perovskite YRuO3, +2.4% biaxial strain in the (010) plane | AM05 | calculated band gap: 0.00 eV [lab value: unstrained YRuO3 (Pnma): band gap 0.07 eV (temperature dependence of resistivity)]
Mg5Si (space group P-62m, no. 189) | DFT-r2SCAN | calculated band gap: 0.00 eV
B2PAs (space group P-4m2), +4.5% shear strain between [100] and [001] | DFT-HSE06 | calculated band gap: 1.45 eV
Li3AgBr3I (space group Cm, no. 8) | DFT-r2SCAN | calculated band gap: 3.66 eV